Experiment gives ZrO2 (P21/c) a band gap of 5.5 eV. HSE06+D3(BJ)-ATM gives baddeleyite (zirconium(IV) oxide) a calculated electronic band gap of 5.19 eV.
Experiment gives Na3Sb (hexagonal, Na3As type, P63/mmc) a band gap of 1.1 eV (n-type). PBE gives hexagonal Na3Sb [P63/mmc] (at 1.5 GPa) a calculated electronic band gap of 0.62 eV.
PBEsol+D3(BJ) gives SnZnTe2 [R-3m] a calculated electronic band gap of 0.00 eV.
PBE predicts that Li6NBr3 [Fm-3m] (at p = 16 GPa) has a calculated electronic band gap of 2.47 eV.
r²SCAN predicts that Bi7Sb [R3m] (+2% [0001] uniaxial strain, lateral dimensions fixed) has a calculated electronic band gap of 0.00 eV.
Experimentally, SrHfO3 (cubic perovskite, Pm-3m) has a band gap of 6.1 eV. PBEsol gives SrHfO3 (strontium hafnium oxide) [P4/mbm] a calculated electronic band gap of 3.63 eV.
Experimentally, unstrained Ag (Fm-3m) has a band gap of 0 eV (a metal, no gap). r²SCAN gives fcc metallic silver (uniaxial strain ∥ [001]: -2%) a calculated electronic band gap of 0.00 eV.
Measurements on Cd0.5Zn0.5S0.5Se0.5 (wurtzite, P63mc) find a band gap of 2.45 eV (film, 300 K, optical transmission). PBEsol+SOC gives ordered Cd0.5Zn0.5S0.5Se0.5 [Pmm2] (uniaxial strain ∥ [001]: -1.6%) a calculated electronic band gap of 0.74 eV.
HSE06 gives a 2D form of ordered WS1.5Se0.5 a calculated electronic band gap of 2.19 eV.
PBEsol0 predicts that ordered AlP0.5Sb0.5 [P3m1] has a calculated electronic band gap of 1.32 eV.
When LaCoAsO (P4/nmm) at ambient pressure is measured, the band gap is 0 eV (metallic, no gap). PBEsol predicts that LaCoAsO [P4/nmm] (at 4 GPa) has a calculated electronic band gap of 0.00 eV.
r2SCAN+D3(BJ) predicts that Al2GaP3 [Cc] (-1.5% biaxial strain in the (001) plane) has a calculated electronic band gap of 1.79 eV.
HSE06 predicts that ordered Li4Si0.5Ge0.5O4 [Amm2] (uniaxial strain ∥ [010]: +1%) has a calculated electronic band gap of 6.26 eV.
PBEsol gives Sr2TiSnO6 [P4/mmm] (ordered, space group P4/mmm, 33% unlike pairs) a calculated electronic band gap of 1.93 eV.
SCAN predicts that InB7N8 [Cmm2] (at p = 4 GPa) has a calculated electronic band gap of 2.73 eV.
PBE predicts that MnCoFe6 [Pmm2] has a calculated electronic band gap of 0.00 eV.